- MoMn5Ir2 (space group Amm2, orthorhombic), -1.6% (010) biaxial strain: MACE-MPA-0 (machine-learned potential) strain energy per atom 5.599 meV atom⁻¹, mean biaxial stress (tension positive) -4.595 GPa
- CdHgSSe (space group P3m1, trigonal): MACE-MPA-0 (machine-learned potential) bulk modulus K 43 GPa
- chalcopyrite ZnSiP2 (space group I-42d, tetragonal): WC cell volume per atom 18.8 Å3/atom
- PbSi5C6 (space group P3m1, trigonal): GLLB-SC hole effective mass mh* harmonically averaged over directions 0.524 m0
- Y2GeSiO7 (space group Cm, monoclinic), -1% uniaxial deformation along [001]: MACE-MPA-0+D3(BJ) (machine-learned potential) strain energy per atom 0.444 meV atom⁻¹, axial stress under uniaxial loading (tensile positive) -1.027 GPa
- Ba2SnTiO6 (space group Fm-3m, cubic), -2% uniaxial deformation along [110]: GGA-PBEsol (remark: doubtful) electron effective mass 0.51 m0
- ZrSi (space group P63/mmc), +1.6% biaxial strain in the (0001) plane: GGA-PBEsol c 6.716 Å, mass density 4.847 g/cm^3, mean nearest-neighbor separation 2.739 Å, min. Si–1NN distance 2.739 Å, maximum distance from Si to its first-shell neighbors 2.739 Å, out-of-plane strain normal to (0001) -1.271 % [expt.: unstrained ZrSi (phase not stated): density 5.654 g/cm³ (X-ray)]
- LiAlCl4 (space group P-4m2, tetragonal): GW (G0W0@LDA) calculated band-gap energy 3.61 eV
- CuAl5 (space group Pmmn, orthorhombic), under an applied pressure of 4.5 GPa: EAM (force field) cell volume per atom 14.2 Å3/atom
- WSSe (space group P-6m2), -2.4% biaxial strain in the (0001) plane: GFN1-xTB (tight binding) (remark: without LO-TO splitting) highest Γ-point phonon frequency 459 1/cm [expt.: WSSe (Janus 2H-type monolayer, P3m1): highest zone-centre phonon 423 cm⁻¹ (monolayer, 10 K, Raman)]
- CdIn4As4Te (space group R3m): r²SCAN (remark: doubtful: the gap is so narrow that the bands may be crossed or inverted) calculated minimum vertical band gap 0.016 eV
- HfPtSe4 (space group P2/m, monoclinic): GW (G0W0@PBE) (remark: doubtful) calculated minimum vertical band gap 1.113 eV
- GeScSb3S7 (space group P3m1, trigonal): B3LYP calculated band-gap energy 1.60 eV
- HfZr4N5 (space group C2/m, monoclinic): GGA-PBEsol near-Fermi-level density of states (DOS, window half-width ≈ 0.2 eV) 0.323 states/eV per atom
- PdPtSbNa (space group P3m1, trigonal): GGA-PBEsol near-Fermi-level density of states (DOS, window half-width ≈ 0.2 eV) 0.538 states/eV per atom, Fermi velocity averaged over the Fermi surface 5.019 10⁵ m/s
- Bi4PO4I (space group C2/m): GGA-PBEsol (remark: doubtful: the gap is so narrow that the bands may be inverted) electron effective mass 0.13 m0
- HfNb3N4 (space group R-3m, rhombohedral), under an applied pressure of 2 GPa: GGA-PBEsol near-Fermi-level density of states (DOS, window half-width ≈ 0.2 eV) 0.392 states/eV per atom
- In2AlN3 (space group P3m1): PBE+D3(BJ) (remark: doubtful: it includes the strain energy of another functional's geometry) formation enthalpy -0.36 eV per atom
- CoCd2 (space group Fddd): PET-OMat-S (machine-learned potential) bulk modulus K 70 GPa
- TaNbO5 (space group P2/m, monoclinic): GGA-PBE cell volume per atom 17.8 Å3/atom
- LuFeIn3 (space group P4/mmm, tetragonal): GGA-PBE maximum site-projected spin moment 2.290 μB
- Cu2Ag4GaSi (space group R-3m, rhombohedral): GGA-PBE calculated band-gap energy 0.00 eV
- Sn2SSe2Te, freestanding sheet, lattice parameters set to Zr2SSe2Te values: optB86b-vdW (remark: doubtful) WF 5.37 eV
- B2PN (space group P-4m2, tetragonal): r²SCAN electron effective mass 0.30 m0